- Sc₂SnN, (11-20) film, roughly 10 angstroms thick, using the ordered phase's crystallographic axes, outermost scandium atoms replaced by yttrium: HSEsol calculated band gap 0.0 eV
- Ba5V5O14 (P-3m1): DFT (LDA) (remark: doubtful: it includes the strain energy of another functional's geometry) formation energy from the elements -3.2 eV atom⁻¹
- hexagonal TiPd₂In(10-10) surface (No. 194), film thickness 3.8 Å: optPBE-vdW (remark: doubtful: it includes the strain energy of another functional's geometry) E_surf 1.6 J/m²
- tetragonal NiCu₃ (No. 139), neutral H in an interstitial position, supercell size: 32 atoms: DFT-r2SCAN maximum atomic displacement in the host lattice 0.065 Å
- Sr2CuO3 (Immm), Na substituting for Sr, 1 in 10: DFT-PBEsol DOS near EF (about ±0.4 eV) 0.102 states/eV per atom
- tetragonal ZrAuGa₂ (No. 123), Al-for-Ga substitution, substitution level 1/16: DFT-r2SCAN DOS near EF (about ±0.4 eV) 0.364 states/eV per atom
- rhombohedral Be₁₇Zr₂ (No. 166), Na-for-Zr substitution, substitution level 1/4: vdW-DF3-opt1 DOS near EF (about ±0.4 eV) 0.180 states/eV per atom
- hexagonal aluminium diboride (AlB₂) (No. 191), F-for-B substitution, substitution level 1/36: DFT-r2SCAN DOS near EF (about ±0.4 eV) 0.116 states/eV per atom
- Ag2ZnCl4 (I-4), neutral Cl vacancy, 35-atom cell: DFT-r2SCAN total magnetic moment per cell 1 μB, maximum local spin moment 0.118 μB
- Ga8S8TeSe3 (Pmm2): DFT-HSE06 Se–neighbour distance averaged over the 2 closest atoms 2.355 Å
- Ag3Cu4 (I4/mmm): DFT-PBEsol minimum optical phonon frequency ω_min at the Γ point (imaginary modes negative) 71.49 cm^-1
- Pb2Si3Ge5 (Imm2): DFT (LDA) (remark: doubtful: it includes the strain energy of another functional's geometry) ΔH_mix relative to PbSi₄ (Imm2) and PbGe₄ (Imm2) -1.710 meV atom⁻¹
- trigonal Ga₇AlN₅P₃ (No. 156), As-for-N substitution (site 5 of 5), substitution level 1/15: r2SCAN+D3(BJ) DOS near EF (about ±0.4 eV) 0.037 states/eV per atom
- hafnium(IV) sulfide (HfS₂), Se-for-S substitution in a sheet, substitution level 1/24: DFT-r2SCAN calculated largest gap near EF 1.635 eV, calculated gap between the highest occupied and lowest unoccupied levels 1.635 eV
- tetragonal KBa₃Nb₄O₁₂ (No. 123), C-for-O substitution (site 3 of 3), substitution level 1/24: SevenNet-0 (machine-learned potential) substitution energy 5.1 eV
- trigonal Y₃AgIn₅ (No. 157): DFT-HSE06 DOS near EF (about ±0.4 eV) 0.378 states/eV per atom
- rhombohedral Ca₄Pt₂Pd (No. 166): DFT-HSE06 (remark: doubtful: it includes the strain energy of another functional's geometry) formation energy from the elements -0.8 eV atom⁻¹
- trigonal InAl₅As₂Sb₄ (No. 156): DFT-r2SCAN cell parameter a 4.293 Å, c-axis length 21.10 Å
- orthorhombic Cs₂ZrSe₃ (No. 63), neutral missing Zr atom, 24 atoms per supercell, pure elements as reference: DFT-PBEsol E_f 6.6 eV
- tetragonal BaLaO (No. 129): DFT-PBEsol cell parameter a 4.189 Å, c-axis length 12.51 Å
- cubic Ta₂CrRu (No. 225), neutral antisite Ru on the Ta sublattice, supercell size: 32 atoms: DFT-r2SCAN mean radial displacement of the defect's first coordination shell (positive outward) 0.011 Å, maximum atomic displacement in the host lattice 0.057 Å
- Cu4Pd2AuSn (Amm2): PET-MAD-S 1.6 (machine-learned potential) mean atomic volume 14 Å3/atom
- monoclinic MgZn₃STe₃ (No. 6): SOGGA electron band mass 0.13 m_0
- La3Cu (P4/mmm): DFT-PBEsol Debye temperature derived from elastic moduli 188.2 K
- tetragonal Mg₂TiRh₄In (No. 123), neutral missing Ti atom, 32 atoms per supercell, pure elements as reference: BLYP (remark: doubtful: it includes the strain energy of another functional's geometry) E_f 3.7 eV
- tetragonal CaAg₂Zn₂ (No. 139): vdW-DF3-opt1 (remark: doubtful: it includes the strain energy of another functional's geometry) formation energy from the elements -0.2 eV atom⁻¹
- orthorhombic InGa₅Sb₃Bi₂As (No. 25): DFT-PBEsol formation energy from the elements -0.1 eV atom⁻¹
- hexagonal Co₂Al₅ (No. 194), Ru-for-Co substitution (12-fold site), substitution level 1/8: DFT-PBEsol substitution energy -0.2 eV
- rhombohedral Ge₅Si₄C(11-20) surface (No. 160), film thickness 5.7 Å: mBEEF work function Φ 4.8 eV
- monoclinic CsNaHgS₂ (No. 12), neutral H in an interstitial position, 30 atoms per supercell, pure elements as reference: r2SCAN+rVV10 E_f 1.3 eV
- rhombohedral Ta₆Mo (No. 148): mBEEF DOS near EF (about ±0.2 eV) 1.129 states/eV per atom
- cementite (triiron carbide) (No. 62): DFT-r2SCAN D_calc 7.738 g/cm3, average distance from each atom to its closest neighbor 2.018 Å, cell parameter a 5.177 Å, b 6.526 Å, c-axis length 4.562 Å, Fe–neighbour distance averaged over the 2 closest atoms 2.028 Å [experiment: density = 7.69 g/cm³ (X-ray), a = 5.084, b = 6.742, c = 4.514 Å (120 K, diffraction, on the paper's own axes)]